wurtz-stannite Cu2S4SiZn, +1.5% uniaxial strain along [001]; DFT-r2SCAN; atomic volume: 18.0 A^3/atom [experimental value: unstrained Cu2S4SiZn (Pmn21): volume = 18.26 Å³/atom (296 K, diffraction)]
C10H4N2S2 (No. 14); rVV10; calculated Eg^dir: 1.730 eV
InS2Sb (No. 12), on the lattice of InSbSe2; DFT-HSE06; calculated E_gap: 0.94 eV
Co2Ni3Pd (No. 10); OFR2; N(E) within ~0.2 eV of EF: 1.020 states/eV per atom; electron spin polarization in an energy window around EF: -70.28 %; maximum local spin moment: 1.828 μB
C2PtTb (No. 38), +2% uniaxial strain along [100], other dimensions held; DFT-PBEsol; average nearest-neighbor distance: 1.888 Å; distance from carbon to the closest atom in its first coordination shell: 1.372 Å; first-shell C bond distance (max.): 1.372 Å
LiLa2TaO6 (P21/c); DFT-PBEsol (remark: without LO-TO splitting); highest Γ-point phonon frequency: 725 1/cm
cubic double perovskite Ba2O6WZn, on the lattice of Sr2ZnWO6; DFT-PBEsol; me*: 1.44 m₀
NiPd5Ru6 (No. 71); PET-OMat-S (machine-learned potential); atomic volume: 14.1 A^3/atom
HfGeO4 (I41/a), +2.25% shear strain between [110] and [001]; DFT (LDA); calculated E_gap: 4.17 eV
Co4NNi4 (No. 139), +3.6% uniaxial strain along [001]; DFT-PBEsol; mean transverse strain ε_trans: -0.987 %
Ag2PdSn4 (No. 12); DFT-PBEsol; N(E) within ~0.2 eV of EF: 0.369 states/eV per atom; Voigt–Reuss–Hill shear modulus: 24.95 GPa; Hill-averaged Young's modulus: 67.97 GPa; ν (Hill average): 0.362; longitudinal sound speed in the polycrystalline material: 3.647 km s⁻¹; aggregate shear-wave velocity VS: 1.695 km s⁻¹
BrLaO2Sn (No. 42); MACE-MPA-0 (machine-learned potential); bulk elastic modulus: 53 GPa
MoRu4Al3 (Fmmm); PET-MAD-S 1.6 (machine-learned potential); atomic volume: 13.7 A^3/atom
Al3CuPt3 (No. 160); SevenNet-0 (machine-learned potential); bulk elastic modulus: 175 GPa
Cu2PbSn3 (No. 224); DFT-HSE06; enthalpy of formation: 0.10 eV/atom
AlAsGaP (No. 25); DFT-PBEsol; static k value: 12.5
Ta2MnCuPt12 (I4/mmm), -1% biaxial strain in the (001) plane; DFT-r2SCAN; N(E) within ~0.4 eV of EF: 0.572 states/eV per atom; electron spin polarization in an energy window around EF: 6.41 %; maximum local spin moment: 4.134 μB
Au6MnTi (No. 123); MACE-MPA-0 (machine-learned potential); bulk elastic modulus: 127 GPa
Ba2O3Zn (No. 164); DFT-HSE06; calculated Eg^dir: 3.754 eV; mh* (harmonic average over directions): 0.918 m₀
AgGa5Ru4 (No. 123); PET-MAD-S 1.6 (machine-learned potential); atomic volume: 14.0 A^3/atom
AuGaSr2 (No. 160); PET-OMat-S (machine-learned potential); atomic volume: 36.0 A^3/atom
Hg2SeTe (No. 121); DFT-r2SCAN; ρ: 7.764 g cm⁻³; average nearest-neighbor distance: 2.720 Å; cell length a: 6.397 Å; cell length c: 25.41 Å
Heusler Co2GaMn (No. 225); optB88-vdW+SOC; calculated E_gap: 0.00 eV [experimental value: band gap = 0 eV (L2_1 full Heusler, metallic, no gap)]
Ge3Pb5 (No. 42); DFT (LDA); N(E) within ~0.2 eV of EF: 0.247 states/eV per atom
Al4CoCu4Ni (No. 8), at 3 GPa; vdW-DF3-opt1; N(E) within ~0.2 eV of EF: 0.520 states/eV per atom
CoV (Pm-3m); DFT (LDA); atomic volume: 11.3 A^3/atom
CdMgS4Zn2 (No. 160); DFT-r2SCAN; enthalpy of formation: -1.08 eV/atom
AlFeSe4Sr (No. 125), at 3 GPa; AM05; N(E) within ~0.4 eV of EF: 0.423 states/eV per atom; electron spin polarization in an energy window around EF: -9.76 %; maximum local spin moment: 3.414 μB
TaVNi6 (Pmm2), +1.2% biaxial strain in the (010) plane; SOGGA; N(E) within ~0.2 eV of EF: 0.755 states/eV per atom; E_strain: 4.445 meV per atom; mean biaxial stress (tension positive): 5.300 GPa
beta-GeO8P2Sr; DFT-r2SCAN; cell length a: 7.852 Å; lattice parameter b: 5.088 Å; cell length c: 7.353 Å; ρ: 3.970 g cm⁻³; average nearest-neighbor distance: 1.642 Å; angle between the a and c axes of the conventional cell: 94.32 deg
Al5SiS4 (I4/m); DFT-PBEsol; atomic volume: 16.8 A^3/atom
Ba2CuGe3Pt4 (No. 115), on the lattice of Ba2Au4CuGe3; DFT (LDA); N(E) within ~0.2 eV of EF: 0.559 states/eV per atom